First-principles data

formula & symmetry & case & functional & remark & result & measured \\
\hline
Hf2RuZn & P4/mmm & neutral antisite Zn on the Ru sublattice (Zn(Ru)), 32-atom host supercell, chemical potentials taken from the elemental phases & SevenNet-l3i5 (machine-learned potential) & - & ΔE_f 1.64 eV & - \\
ordered Cd0.25Zn0.75Te & Cm & - & r²SCAN & - & cell volume per atom 30.1 Å^3/atom & - \\
ordered ZnSn0.5Si0.5As2 & I-42m & (100) surface, 5.7 Å thick layer & r²SCAN & - & E_surf 0.77 J m-2 & - \\
SrCaAu4Al2 & C2/m & - & PBEsol & - & cell volume per atom 21.8 Å^3/atom & - \\
Ag2HgI4 (silver tetraiodomercurate) & I-42m & - & r²SCAN & - & calculated band-gap energy 1.56 eV & Ag2HgI4 (I-4): band gap = 2.45 eV (nanostructure, diffuse reflectance) \\
RhRu2 & P-3m1 & (0001) surface, 12.8 Å thick layer & HSE06 & - & calculated band-gap energy 0.00 eV & - \\
tetragonal germanium disulfide & I-42d & neutral H interstitial defect (H(i)), 30 atoms per supercell & PBEsol & - & displacement d_max of the most displaced host atom 0.381 angstrom & - \\
Heusler MnCo2Si & Fm-3m & Ir substituting for Mn, 1 in 8 & r²SCAN & doubtful: it includes the strain energy of another functional's geometry & substitution energy 1.96 eV & - \\